First-principles data

Task: estimate the LDA result for the ZnGeN<sub>2</sub> (010) surface [P2<sub>1</sub>/c] (6.4 Å thick layer).
Answer: electron affinity 4.52 eV

Task: estimate the PBE result for the (11-20) surface of GeSiCSn [R3m] (3.7 Å film).
Answer: electron affinity 4.21 eV

Q: What does HSE06@PBE give for the AlGa<sub>2</sub>As<sub>2</sub>Sb (010) surface [Cm] (4.2 Å thick layer)?
A: The electron affinity is 3.42 eV.

Q: What does PBE+D3(BJ) give for a freestanding sheet of ordered GaTe<sub>0.5</sub>Se<sub>0.5</sub> [R3m] (layer count 4) (remark: doubtful)?
A: The electron affinity is 3.87 eV.

Q: What does WC give for the SnMgN<sub>2</sub> (11-20) surface [P-6m2] (3.7 Å thick layer)?
A: The electron affinity is 4.28 eV.

Q: What does HSE06@PBE give for the ordered Ge<sub>0.5</sub>Si<sub>0.5</sub>O<sub>2</sub> (100) surface [Cmmm] (12.1 Å thick layer)?
A: The electron affinity is 4.71 eV.

Q: What does HSE06@PBE give for a freestanding sheet of monoclinic InSe [C2/m] (layer count 3)?
A: The electron affinity is 3.86 eV.
When InSe (layered, R3m) is measured, the electron affinity is 4.45 eV (few layers).

Task: estimate the RPBE result for the InSc<sub>2</sub>YN<sub>4</sub> (100) surface [I4/mmm] (7.0 Å thick layer).
Answer: electron affinity 2.28 eV

Task: estimate the RPBE result for the (110) surface of Cd2ZnTe3 [Cmc21] (8.8 Å film).
Answer: electron affinity 3.36 eV

Q: What does PBEsol give for the hexagonal WO<sub>3</sub> (11-20) surface [P6/mmm] (8.6 Å thick layer) (remark: doubtful: the cells may differ in a second way, such as a distortion that only some of them made, so their differences needn't come from the stated change)?
A: The electron affinity is 6.22 eV.
Experimentally, WO3 (P21/c) has an electron affinity of 6.4 eV.

Task: estimate the PBEsol result for the LaSi<sub>2</sub>TaO<sub>8</sub> (100) surface [I-4m2] (10.3 Å thick layer).
Answer: electron affinity 3.90 eV

Task: estimate the r2SCAN result for the TiO<sub>2</sub> (11-20) surface [P6<sub>2</sub>22] (9.5 Å thick layer).
Answer: electron affinity 4.16 eV
When TiO2 (rutile, P42/mnm) is measured, the electron affinity is 3.9 eV (approximate).

Task: estimate the HSE06+D3(BJ) result for Cu substituting for Zn in a sheet of MgZnCl4 (16.7% Cu).
Answer: electron affinity 6.02 eV

Task: estimate the PBE+D3(BJ) result for the GaInNAs (11-20) surface [P3m1] (3.7 Å thick layer).
Answer: electron affinity 3.22 eV

Q: What does r2SCAN give for the Pb<sub>6</sub>S<sub>5</sub>Se (100) surface [C2/m] (12.8 Å thick layer)?
A: The electron affinity is 3.31 eV.

Task: estimate the r2SCAN result for the ordered InP<sub>0.2</sub>As<sub>0.8</sub> (100) surface [I-4m2] (8.6 Å thick layer).
Answer: electron affinity 3.97 eV